Compound  Symmetry  experiment  Theory  Aggregate shear modulus [GPa]  Aggregate Young's modulus [GPa]  Isotropic Poisson ratio ν  C$_{11}$ [GPa]  C$_{12}$ [GPa]  C$_{13}$ [GPa]
titanium(III) oxychloride (TiOCl)  Pmmn, No. 59  -  revPBE+D3  38.5  91.3  0.187  155  9.8  21.0
alpha-calcium  -  shear modulus 7.5 GPa (fcc), Young's modulus 20 GPa (fcc), Poisson's ratio 0.31 (fcc, polycrystal), C11 28 GPa, C12 18 GPa  revPBE  8.29  21.2  0.281  21.3  13.6  13.6
CsCl-type TlBr  Pm-3m  shear modulus 8.79 GPa (CsCl type, single crystal, 300 K, Hill average of single-crystal constants, ultrasonic pulse), Young's modulus 23 GPa, Poisson's ratio 0.323 (CsCl type, single crystal, 298 K, Hill average of single-crystal constants, ultrasonic pulse), C11 37.8 GPa (cubic, single crystal, 293 K), C12 14.8 GPa (cubic, single crystal, 298 K)  rev-vdW-DF2  10.8  28.2  0.308  41.3  16.1  16.1
lanthanum hexaboride (LaB$_{6}$)  Pm$\bar{3}$m, No. 221  Young's modulus 479 GPa (298 K), Poisson's ratio 0.2, C11 453.3 GPa (single crystal, 300 K, sound velocity), C12 18.2 GPa (single crystal, 300 K, sound velocity)  optB86b-vdW  131  314  0.203  475  27.5  27.5
Be  P63/mmc  shear modulus 143 GPa (hcp), Young's modulus 293 GPa (polycrystal, commercial sheet), Poisson's ratio 0.032 (polycrystal, 295 K), C11 292.3 GPa (hcp, single crystal), C12 26.7 GPa (single crystal, 298 K, adiabatic), C13 14 GPa (hcp, single crystal, 298 K)  revPBE  153  322  0.0498  305  27.0  10.8
PbBi2S4  Pnma  -  vdW-DF3-opt2  26.8  69.0  0.285  80.3  35.7  32.0
CuSe$_{3}$Br  Pmna, No. 53  -  SCAN  10.9  28.2  0.288  79.3  11.8  20.6
barringerite (diiron phosphide)  -  -  BEEF-vdW  99.0  257  0.300  350  147  158
rhodochrosite (manganese carbonate)  -  C11 224 GPa (Brillouin scattering), C12 93 GPa (Brillouin scattering), C13 76 GPa (Brillouin scattering)  BLYP  38.7  101  0.310  175  76.7  54.8
2H-SnS2  P-3m1  -  HSE06+D3  28.0  69.0  0.233  145  38.1  15.8
monazite europium phosphate  -  shear modulus 62 GPa (polycrystal), Young's modulus 162 GPa (monazite)  r²SCAN+D3  62.0  159  0.282  254  65.5  70.7
calcite-type magnesium carbonate  -  shear modulus 69.9 GPa (Brillouin scattering), Young's modulus 169.7 GPa (magnesite), Poisson's ratio 0.251 (calcite type, 298 K, Hill average from measured single-crystal stiffnesses, ultrasonic pulse), C11 259 GPa (ultrasonic), C12 75.6 GPa (magnesite), C13 58.8 GPa (magnesite)  RPBE  55.7  139  0.247  213  64.1  42.9
Ti$_{2}$AlN MAX phase  -  shear modulus 120 GPa (speed of sound), Young's modulus 235 GPa (ceramic, approximate, 96 wt% pure, hot-pressed at 1300 C, ultrasonic), Poisson's ratio 0.238 (ultrasonic pulse echo)  DFT (PBEsol)  125  300  0.199  330  73.5  96.5
B20 cobalt monosilicide  -  C11 345.3 GPa (single crystal, 300 K), C12 131.3 GPa (single crystal, 300 K)  optB86b-vdW  118  301  0.277  375  150  150
zincochromite (zinc chromite)  -  -  r²SCAN+rVV10  74.7  200  0.338  282  166  166
bismuthinite (bismuth(III) sulfide)  Pnma, No. 62  Young's modulus 41.5 GPa  optB86b-vdW  20.1  51.3  0.276  48.4  24.9  21.1